Simulation summary

crystal  symmetry  system  theory  calculated bandgap energy [eV]  measured
Ba2GaNbO6  P4/mmm  [100] axis strained by -2.4%, remaining dimensions unchanged  DD-RSH-CAM  3.07  -
Fe14CoCd  Cmmm  -1.2% equibiaxial strain in (001)  GGA-PBEsol  0.00  -
Hg2Mg2STe3  Pmmm  -  HSE  0.00  -
Ni3Pd3InSn  Pm  +1% equibiaxial strain in (010)  vdW-DF2  0.00  -
AgYF4  P4/mmm  -  HSE  4.75  -
Pb2Li2STeF2  P4mm  -  HSE  1.58  -
SiO2  P-3m1  -  HSE06+D3(BJ)  8.58  SiO2 (phase not stated): band gap = 9.0 eV (indirect)
TaWSi4  P4/nmm  -  WC  0.00  -
6H-ZnS  -  -1% equibiaxial strain in (10-10)  HSE  3.36  unstrained ZnS (6H, P63mc): band gap = 3.84 eV
BaSrO2  P4/mmm  -  HISS  4.17  -
LaTlSeTe  P-6m2  -  vdW-DF-C09  1.23  -
C10H6N4O4  Fmmm  1 GPa  HSE03  2.65  -
Ba2ScTaO6  P4/mmm  [001] axis strained by -1.5%, remaining dimensions unchanged  PBE0  3.09  unstrained Ba2ScTaO6 (Fm-3m): band gap = 4.66 eV (powder, diffuse reflectance)
Pt3O8  R-3  -  HSE  0.00  -
K3AlF6  Fm-3m  -  HSE  8.56  -
C6H14N4O4S2  P-1  2 GPa  evGW0@r2SCAN  5.79  -
W3S2Se2Te2  P3m1  1.5 GPa  CAM-B3LYP  3.36  -
1T-TiSe2  P-3m1  -  MGGAC  0.00  band gap = 0.07 eV
C4H9PO4S  Pc  -  r2SCAN0  6.34  -
C4H5BrN2O  P-1  at 4 GPa  DFT-LDA  3.21  -
HfZr3Sb2P2  P3m1  (10-10) biaxial strain, ε∥ = -1.5%, ε⊥ = 0  GGA-PBEsol  0.00  -
NbTiCo10  R-3  -  GGA-PBEsol  0.00  -
Mn  P63/mmc  at 10 GPa  optB88-vdW  0.00  Mn (β, P4132) at ambient pressure: band gap = 0 eV (metallic, no gap)
InAl4N2P3  R3m  +1% equibiaxial strain in (0001)  GW (G₀W₀@r2SCAN)  0.98  -